formula, symmetry, case, method, remark, calculated band gap [eV], experimental value
S2Sn, R-3m, pressure: 2 GPa, B3PW91, -, 2.41, "S2Sn (berndtite, P-3m1) at ambient pressure: band gap = 2.1 eV"
C14H24Ge2, C2/m, pressure: 4 GPa, HSE06+D3, -, 5.34, -
β-InSe, P63/mmc, at 1 GPa, LDA (VWN), -, 0.23, InSe (P63/mmc) at ambient pressure: band gap = 1.28 eV
AgAuLa2Mg4, Pm, -, MS-PBEl, -, 0.00, -
CuN2P, I-42d, "under biaxial strain of +1.6% in the (100) plane, other dimensions fixed", GW (G₀W₀@HSE06), -, 3.43, -
C3Ga3Lu, Cc, -, r2SCAN, -, 0.56, -
CuGe2MnSr, F222, "ordered, space group F222", HSE06, not the ground state, 0.00, -
Cu3Ge, Pm-3m, -, PBEsol, -, 0.00, -
CoSSe, Pmn2_1, ferromagnetic, HSE06, -, 0.00, -
Cd4Mg2SeTe5, Cm, -, mBJ, -, 2.08, -
alpha-C2Y, -, "uniaxial strain ∥ [110]: +2%, transverse dimensions constant", PBEsol, -, 0.00, "unstrained C2Y (CaC2 type (C11a), body-centred tetragonal, I4/mmm): band gap = 0 eV (a metal, no gap)"
Hg3MgSe2Te2, Cmm2, -, B1WC, -, 0.67, -
Xe, Fm-3m, -, LDA+SOC, -, 5.38, "Xe (solid): band gap = 9.28 eV (Wannier exciton series limit, exciton absorption spectra)"
Ga7InSe5Te3, P3m1, -3% (0001) biaxial strain, GW (G₀W₀@r2SCAN), -, 0.83, -
Mg2PtPd3, Cmmm, "+2.25% biaxial strain in the (001) plane, other dimensions held", PBEsol, -, 0.00, -
Al2S2SeTeZn, P1, lattice fixed to that of ZnGa2S2TeSe, DD-RSH-CAM, -, 3.32, -
Br2I2Li2Zn, P1, -, r2SCAN, -, 4.02, -
RbK4AuAs2, R-3m, -, r2SCAN0, -, 2.24, -
CuFeIr6, P4/mmm, -3.6% axial strain in the [110] direction, HSE06, -, 0.00, -
C5H7N11O6, P-1, pressure: 1 GPa, HSE06+D3(BJ), doubtful: the cell isn't fully relaxed, 3.12, -
NbS8Sn2Zr, Pm, -, vdW-DF, -, 0.00, -
Cl4KLa, P4/mmm, lattice fixed to that of KLaBr4, RS-DDH, -, 6.90, -
AsCaF, Cmcm, -, HSE12, -, 0.00, -
IrO6Ru2, P-3m1, -0.8% (0001) biaxial strain, PBEsol, -, 0.00, -
BiGeScTe4, -, "2D form, isotropic in-plane strain of +1.5%", evGW0@r2SCAN, "doubtful: the step to a band edge, which was taken from another method's bands, may not hold here", 1.42, -
Sc5HfN5, C2/m, at 9 GPa, mBEEF, -, 0.00, -
Al5As7Ga3P, Pm, -, HSEsol, -, 1.84, -
Al3GaP2Sb2, Amm2, -3% axial strain in the [001] direction, LDA, -, 0.42, -
Ru6SnZn5, Cmmm, lattice fixed to that of Ru6Al5Sn, PBEsol, -, 0.00, -
Pb2SSe3Sn2, P3m1, pressure: 3 GPa, LDA, -, 0.43, -
Cl6InNa3, R3, -, HSE06, -, 5.09, -
ordered Hf0.75Zr0.25Se2, R-3m, -, rev-vdW-DF2, doubtful: two programs disagree under rev-vdW-DF2, 0.19, -